MnCrTi3(PO4)6 (#1) / r²SCAN+U / magnetization M 0.20 μ_B/atom
NaPuVBr6 (#163) / r²SCAN+U / magnetization M 0.00 μ_B/atom
Rb2Hg(HF2)F4 (#12) / r²SCAN / magnetization M 0.00 μ_B/atom
EuGaTeO6 (#149) / r²SCAN / magnetization M 0.67 μ_B/atom
TlAgFe2Br8 (#12) / r²SCAN+U+rVV10 / magnetization M 0.00 μ_B/atom
Ru2MnGe (#225) / r²SCAN / magnetization M 0.00 μ_B/atom
Nb3O8 (#51) / r²SCAN / magnetization M 0.09 μ_B/atom
NaAgPuS3 (#11) / r²SCAN / magnetization M 0.67 μ_B/atom
Cs4K2Cd2O (#12) / r²SCAN / magnetization M 0.00 μ_B/atom
C20H12MnN2O4 (#15) / r²SCAN+rVV10 / magnetization M 0.00 μ_B/atom
Ba3LaSn2O9 (#164) / r²SCAN / magnetization M 0.07 μ_B/atom
FeAuTe4 (C2/m) / r²SCAN+rVV10 / magnetization M 0.44 μ_B/atom
Co2NiCu (R-3m) / r²SCAN / magnetization M 1.08 μ_B/atom
Rb2AgF6 (#12) / r²SCAN / magnetization M 0.00 μ_B/atom
Co2Sn (#62) / r²SCAN / magnetization M 0.00 μ_B/atom [experimental value: Co2Sn (P63/mmc): saturation moment per atom = 0.2667 μB (polycrystal, 10 K, magnetometry)]
V4Cr3Ga (#123) / r²SCAN / magnetization M 0.03 μ_B/atom
Ti2SbTe2 (#166) / r²SCAN+rVV10 / magnetization M 0.00 μ_B/atom
SrEuF4 (#123) / r²SCAN / magnetization M 1.17 μ_B/atom
ScVFe4 (#216) / r²SCAN / magnetization M 1.03 μ_B/atom
PbFe2V2O8F2 (#12) / r²SCAN+U / magnetization M 0.00 μ_B/atom
Sr2ScSnO6 (#225) / r²SCAN / magnetization M 0.10 μ_B/atom
FrFe2S3 (#63) / r²SCAN+rVV10 / magnetization M 0.00 μ_B/atom
La3Pt6Ga2 (#229) / r²SCAN / magnetization M 0.08 μ_B/atom
LaY2Zr (#160) / r²SCAN / magnetization M 0.01 μ_B/atom
BiCrI6 (#5) / r²SCAN+U+rVV10 / magnetization M 0.38 μ_B/atom
PdNpCl6 (#12) / r²SCAN+rVV10 / magnetization M 0.00 μ_B/atom
Ti4Co3Pd (#166) / r²SCAN / magnetization M 0.27 μ_B/atom
MgNi9Al2 (P4/mmm) / r²SCAN / magnetization M 0.27 μ_B/atom
IrBr3Cl (#9) / r²SCAN+rVV10 / magnetization M 0.00 μ_B/atom
Sr3Co2O5Cl2 (#44) / r²SCAN+U / magnetization M 0.00 μ_B/atom
Tl2NiIrO6 (#12) / r²SCAN+U / magnetization M 0.00 μ_B/atom
YbNi2H6 (#191) / r²SCAN / magnetization M 0.00 μ_B/atom